DFT results

Nb2Ta2GeSi (P4mm) / r2SCAN meta-GGA / density 10.60 g/cm³ / mean distance to the nearest neighbour 2.645 Å / lattice constant a 3.754 Å / lattice constant c 7.207 Å / mean distance from the Ta site to its 8 nearest neighbours 2.691 Å
Ti2CGe (R3m) / r2SCAN meta-GGA / density 5.614 g/cm³ / mean distance to the nearest neighbour 2.271 Å / lattice constant a 3.066 Å / lattice constant c 19.67 Å / mean distance from the Ti site to its 3 nearest neighbours 2.115 Å [experiment: Ti2CGe (P63/mmc): density 5.68 g/cm³ (theoretical density from lattice parameters)]
NaCa2BiO (P4/mmm) / r2SCAN meta-GGA / density 4.988 g/cm³ / mean distance to the nearest neighbour 2.579 Å / lattice constant a 4.814 Å / lattice constant c 4.714 Å / mean distance from the Bi site to its 12 nearest neighbours 3.381 Å
HfV2SiC4 (P3m1) / r2SCAN meta-GGA / density 6.073 g/cm³ / mean distance to the nearest neighbour 1.943 Å / lattice constant a 3.252 Å / lattice constant c 10.64 Å / mean distance from the V site to its 4 nearest neighbours 1.955 Å
Ga3Al4N7 (R3m) / r2SCAN meta-GGA / density 4.545 g/cm³ / mean distance to the nearest neighbour 1.903 Å / lattice constant a 3.129 Å / lattice constant c 53.67 Å / mean distance from the N site to its 4 nearest neighbours 1.917 Å
K2MgH4 (I4/mmm) / DFT (PBEsol) / density 1.658 g/cm³ / mean distance to the nearest neighbour 2.219 Å / lattice constant a 3.989 Å / lattice constant c 13.41 Å / mean distance from the K site to its 9 nearest neighbours 2.796 Å [experiment: a = 4.036, c = 13.592 Å (diffraction)]
AlB (R-3m) / r2SCAN meta-GGA / density 2.982 g/cm³ / mean distance to the nearest neighbour 2.047 Å / lattice constant a 2.990 Å / lattice constant c 16.31 Å / mean distance from the Al site to its 6 nearest neighbours 2.387 Å
Hf3NbC2N2 (Pmm2) / r2SCAN meta-GGA / density 11.97 g/cm³ / mean distance to the nearest neighbour 2.245 Å / lattice constant a 3.230 Å / lattice constant b 4.514 Å / lattice constant c 6.472 Å / mean distance from the Nb site to its 6 nearest neighbours 2.294 Å
Mg3Cd (Fm-3m) / DFT (PBEsol) / density 3.615 g/cm³ / mean distance to the nearest neighbour 3.024 Å / lattice constant a 6.983 Å / mean distance from the Cd site to its 8 nearest neighbours 3.024 Å
FrRbSe2S2 (C2/m) / DFT (PBEsol) / density 4.682 g/cm³ / mean distance to the nearest neighbour 2.643 Å / lattice constant a 8.287 Å / lattice constant b 4.464 Å / lattice constant c 10.27 Å / β of the conventional cell 97.89 °
BaBiPO6 (P312) / r2SCAN meta-GGA / density 5.970 g/cm³ / mean distance to the nearest neighbour 1.881 Å / lattice constant a 5.150 Å / lattice constant c 5.731 Å / mean distance from the P site to its 6 nearest neighbours 1.733 Å
Rh5Ir (P4/mmm) / r2SCAN meta-GGA / density 14.17 g/cm³ / mean distance to the nearest neighbour 2.686 Å / lattice constant a 2.691 Å / lattice constant c 11.43 Å / mean distance from the Ir site to its 12 nearest neighbours 2.690 Å